Ga3AlN2As2 in Cm, (010) surface, 7.1 Å film / HSE06 / theoretical band gap 1.45 eV
KMgCuS2 (potassium magnesium copper sulfide) in P-1, phosphorus-for-sulfur substitution, 1 of 12 replaced / LDA / theoretical max. energy gap near EF 1.847 eV / theoretical E_gap (HOMO-LUMO) 0.185 eV
FeSb4 (iron antimonide) in C2221, neutral native iron interstitial, calculated in a cell of 30 atoms / DSH / theoretical max. energy gap near EF 0.221 eV / theoretical E_gap (HOMO-LUMO) 0.000 eV
Pb5SSe2Te2 in I4mm, (100) surface, 9.3 Å film / r²SCAN / surface energy σ 0.22 J/m²
MoTlOI4 in C2, ultrathin sheet, 2-layer stack / HSE06 (remark: not the ground state) / valence band maximum below the vacuum level 6.15 eV
Sn2SSe3 in Pmn21, sheet, 1 layer / HSE06+D3 (remark: doubtful) / electron affinity χ 5.00 eV
Nb2CN in P3m1, neutral niobium monovacancy (site 2 of 4), calculated in a cell of 32 atoms / HISS / DOS within ~0.4 eV of EF 0.259 states/eV per atom
Ni-Ag-Cu-Al compound Ni2AgCuAl6 in P3m1, (11-20) slab, thickness t = 8.2 Å / r²SCAN / DOS within ~0.2 eV of EF 0.308 states/eV per atom
YSc4AlN6 (yttrium scandium aluminum nitride) in Pm, lead-for-scandium substitution (site 4 of 4), 1 of 16 replaced / HSE06 (remark: doubtful: it includes the strain energy of another functional's geometry) / substitution energy 7.75 eV
Rb2AgVSe4 in Fddd, (100) surface, 7.4 Å film / vdW-DF2 / maximum site-projected spin moment 2.080 μ_B
YAlCO in P63mc, neutral carbon monovacancy, calculated in a cell of 32 atoms / PBEsol (remark: doubtful) / total spin magnetic moment of the cell 0.254 μ_B / maximum site-projected spin moment 0.017 μ_B
Ta4VMo in P4/mmm, (101) surface, 12.1 Å film / HSE06 (remark: doubtful: it includes the strain energy of another functional's geometry) / surface energy σ 3.07 J/m²
Al2B4N5As in R3 / HSE06 / theoretical max. energy gap near EF 4.369 eV / theoretical E_gap (HOMO-LUMO) 4.369 eV
ordered Sr0.5Ca0.5Cl2 in Cmmm / TPSSh / theoretical band gap 6.57 eV
pyrite-type PtO2, (001) slab, thickness t = 12.3 Å / r²SCAN (remark: doubtful: the gap is so narrow that the bands may be crossed or inverted) / theoretical band gap 0.09 eV; vs measured: PtO2 (P-3m1): band gap 1.8 eV (nanostructure, quoted from Jin et al.)
PdNiSb4 (palladium nickel antimonide) in P21/c / HSE06 / cell volume per atom 21.4 Å³/atom